HSE06 run on Ag4 Al5 [P-1], (0 0 1) surface, 13.5 Å thick film finished: computed band gap = 0.00 eV
r²SCAN run on Al3 Ga2 Pt1 Sc3 [P-62m] finished: computed band gap = 0.00 eV
HISS run on ScIn3GaN5 [Imm2], (100) surface, 5.2 Å film (remark: doubtful: the cells may differ in a second way, such as a distortion that only some of them made, so their differences needn't come from the stated change) finished: computed band gap = 0.96 eV
HSE06 run on Co5 Nb1 [Cmmm], (1 0 0) surface, 7.1 Å thick film finished: computed band gap = 0.00 eV
LDA run on Al2 Se1 Si1 [I-42d], (1 1 0) surface, 8.0 Å thick film finished: computed band gap = 0.81 eV
mTASK run on S1 Se1 Si1 [P21/c], isolated sheet, number of layers: 3 (remark: doubtful: the cell may not be fully relaxed) finished: computed band gap = 4.41 eV
HISS run on Co4 Ge6 Mn1 [I-42m], (0 0 1) surface, 12.8 Å thick film finished: computed band gap = 0.00 eV
HSE06 run on Ge1 In4 S3 [I4/mmm], (1 0 0) surface, 5.6 Å thick film finished: computed band gap = 0.00 eV
revTPSS run on B1 Cr2 [Fddd] finished: computed band gap = 0.00 eV [experimental value: band gap 0 eV (a metal, no gap)]
r²SCAN run on Be8 Hf3 Zr1 [Fmmm] finished: computed band gap = 0.00 eV
B3PW91 run on Cu2 La1 O2 S1 Sb1 Se1 [Imm2] finished: computed band gap = 2.64 eV
r²SCAN run on P2 Ru1 Sc6 [P-62m], (10-10) surface, 18.5 Å thick film finished: computed band gap = 0.00 eV
r2SCAN+D3(BJ) run on Al2 Ca1 Zn2 [P4/nmm], (1 1 0) surface, 6.2 Å thick film finished: computed band gap = 0.00 eV
HSE06 run on In2 La2 Ni1 Pt3 [P3m1], (11-20) surface, 4.6 Å thick film finished: computed band gap = 0.00 eV
HLE17 run on B2NP [Pmc21], (110) surface, 7.5 Å film finished: computed band gap = 1.70 eV
r²SCAN run on Au5 In1 Pd6 [Immm], (0 0 1) surface, 6.2 Å thick film finished: computed band gap = 0.00 eV